Simulation summary

Within PBEsol, Sc₂Ir₆B (Fm-3m) is found to have a V/N of 14.1 Å^3/atom.

Within r²SCAN+rVV10, BiIn₂Te₃ (Immm) is found to have a V/N of 31.6 Å^3/atom.

Within HSE06, Ti₂GeO₅ (Pmmn) is found to have a V/N of 12.4 Å^3/atom.

Within r²SCAN+D4, nitrogen (R-3c) is found to have a V/N of 21.8 Å^3/atom.

zinc pyroarsenate (C2/c) was studied in r²SCAN, where its V/N equals 12.4 Å^3/atom.

SrSc₂F₈ (C2/m) was studied in r²SCAN, where its V/N equals 11.5 Å^3/atom.

NiAs-type nickel(II) telluride (P6₃/mmc) was studied in r²SCAN+rVV10, where its V/N equals 18.0 Å^3/atom. Experiment gives it a volume of 18.45 Å³/atom (diffraction).

Within rev-vdW-DF2, K₃BAs₂ (C2/c) is found to have a V/N of 30.5 Å^3/atom.

Within r²SCAN, Ti₄FeZn (P4/mmm) is found to have a V/N of 15.1 Å^3/atom.

Ba₃TiO₅ (I4/mcm) was studied in r²SCAN, where its V/N equals 17.6 Å^3/atom.

Mg₂TiN₂ (P-3m1) was studied in r²SCAN+rVV10, where its V/N equals 12.0 Å^3/atom.

Within r²SCAN, LaAgMg₂F₈ (I4/mmm) is found to have a V/N of 12.6 Å^3/atom.

Within HSE06, wurtzite magnesium telluride (P6₃mc) is found to have a V/N of 33.8 Å^3/atom. Measurements on it find a volume of 32.42 Å³/atom (diffraction).

Ag₃Au₂Sn (Fddd) was studied in r²SCAN, where its V/N equals 18.3 Å^3/atom.

barium indium niobate (Fm-3m) was studied in HSE06, where its V/N equals 14.2 Å^3/atom.

Within r²SCAN+rVV10, CuAl3As2Te2 (P-4m2) is found to have a V/N of 24.8 Å^3/atom.

InZr₂Te₄ (P2/m) was studied in r²SCAN, where its V/N equals 34.1 Å^3/atom.

ScMn₆Ge₆ (P6/mmm) was studied in r²SCAN, where its V/N equals 14.2 Å^3/atom. Experiment gives it a volume of 14.33 Å³/atom (diffraction).

MgZr₃Zn₄ (I4/mmm) was studied in r²SCAN, where its V/N equals 17.9 Å^3/atom.

Within r²SCAN, CsCl-type HfCo is found to have a V/N of 15.9 Å^3/atom. Experiment gives it a volume of 15.84 Å³/atom (diffraction).

Within optB86b-vdW, BaIrSi (P4/nmm) is found to have a V/N of 27.0 Å^3/atom.

Li2Ni3F8 (C2/m) was studied in r²SCAN+U, where its V/N equals 11.1 Å^3/atom.

Within r²SCAN, Mn₆Co₅Ge (Cmmm) is found to have a V/N of 12.1 Å^3/atom.

nitrosyl chloride (P2₁/c) was studied in rev-vdW-DF2, where its V/N equals 19.1 Å^3/atom.